Simulation summary

[DFT (PBEsol)] GeO2 (Pccn, No. 56), (001) plane strained biaxially by +4.5%: atomic volume = 16.9 A^3/atom; vs experiment: unstrained GeO2 (P42/mnm): volume 9.20 Å³/atom (diffraction)
[optB86b-vdW] Re2YSiC (Cmcm, No. 63): electronic density of states near the Fermi level (within about 0.2 eV) = 0.451 states/eV per atom
[MACE-MPA-0+D3(BJ) (machine-learned potential)] GaLiO2 (I4_1/amd, No. 141): formation energy = -2.19 eV per atom
[DFT-LDA] Ru3LaSi2 (P6/mmm, No. 191): electronic density of states near the Fermi level (within about 0.2 eV) = 0.898 states/eV per atom
[DFT (r2SCAN)] calcite-type CdCO3, biaxially strained by +1.5% in the (10-10) plane, cell otherwise fixed: strain energy = 3.095 meV/atom, mean in-plane stress (negative in compression) = 3.225 GPa
[RPBE] dhcp Au, +1.5% strain applied along the [0001] axis: Fermi velocity averaged over the Fermi surface = 13.43 10⁵ m/s
[DFT (PBE)] PdCo3 (P-3m1, No. 164): electronic density of states near the Fermi level (within about 0.4 eV) = 1.024 states/eV per atom, spin polarization near the Fermi level = -59.16 %, largest on-site spin moment = 1.973 Bohr magnetons
[hybrid DFT (HSE06)] MnCdS2 (Cm, No. 8), -2.4% strain applied along the [010] axis: largest on-site spin moment = 4.404 Bohr magnetons
[DFT (PBE)] ScYSi2O7 (C2, No. 5): calculated band-gap energy = 4.61 eV
[DFT (PBE)] GeSi2 (C2/m, No. 12): atomic volume = 21.5 A^3/atom
[DFT-LDA] BaSrRu2O6 (Imm2): electronic density of states near the Fermi level (within about 0.2 eV) = 0.673 states/eV per atom, spin polarization near the Fermi level = -4.54 %, largest on-site spin moment = 0.796 Bohr magnetons
[SevenNet-0 (machine-learned potential)] MgSiN2 (P3m1, No. 156), 3 GPa: atomic volume = 11.0 A^3/atom
[DFT (PBE)] hexagonal close-packed Zn, under uniaxial strain of +2% in the [0001] direction, other dimensions fixed: electronic density of states near the Fermi level (within about 0.2 eV) = 0.194 states/eV per atom, uniaxial normal stress (compression negative) = 2.333 GPa
[DFT (PBE)] Co3RhSi4 (R3, No. 146) (remark: doubtful): elastic constant C44 = 99.33 GPa, Hill-averaged Poisson ratio = 0.297, aggregate compressional wave velocity V_P = 7.033 km s⁻¹, speed of sound (shear waves, polycrystal) = 3.776 km s⁻¹, Debye temperature from elastic constants = 556.0 K
[PET-OMat-S (machine-learned potential)] Nb2Hf2CN3 (Pm, No. 6), (001) plane strained biaxially by +0.75%: atomic volume = 11.7 A^3/atom
[DFT (PBE)] SnNb2WS8 (C2/m, No. 12), constrained to the WTi2SnS8 lattice: ⟨d_NN⟩ = 2.460 Å, average of the 6 shortest interatomic distances from the Nb site = 2.480 Å
[rSCAN] ZrTa4C5 (R-3m): electronic density of states near the Fermi level (within about 0.2 eV) = 0.268 states/eV per atom
[LAK] ordered Zr0.2Ti0.8N (R-3m, No. 166), biaxially strained by +1.6% in the (10-10) plane, cell otherwise fixed: electronic density of states near the Fermi level (within about 0.2 eV) = 0.442 states/eV per atom, strain energy = 11.34 meV/atom, mean in-plane stress (negative in compression) = 9.721 GPa
[WC] HfSnGe2 (R3m, No. 160): calculated band-gap energy = 0.00 eV
[PBE+D3(BJ)] ReSTe (P6_3mc, No. 186): electronic density of states near the Fermi level (within about 0.2 eV) = 0.776 states/eV per atom, G_H = 34.01 GPa, Young's modulus E in the Hill approximation = 85.51 GPa, elastic constant C11 = 143.8 GPa, elastic constant C12 = 27.73 GPa, elastic constant C13 = 35.10 GPa
[DFT-LDA] Si2CGe (P3m1, No. 156), -1.5% strain applied along the [0001] axis: electronic density of states near the Fermi level (within about 0.4 eV) = 0.163 states/eV per atom
[DFT (PBEsol)] ordered Mg0.5Zn0.5Te (P3m1, No. 156), (0001) plane strained biaxially by -1.6%: lowest zone-center optical phonon frequency (negative if imaginary) = 37.90 cm⁻¹, average ε_∞ = 7.215
[WC] ordered TiTe1.5S0.5, 2D form, biaxial in-plane strain ε = +1.5%: calculated band-gap energy = 0.00 eV
[TASK] rock-salt AgCl (Fm-3m), +1% biaxial strain in the (001) plane: electron effective mass = 0.30 m₀; vs experiment: unstrained AgCl (Fm-3m): electron mass 0.302 m_e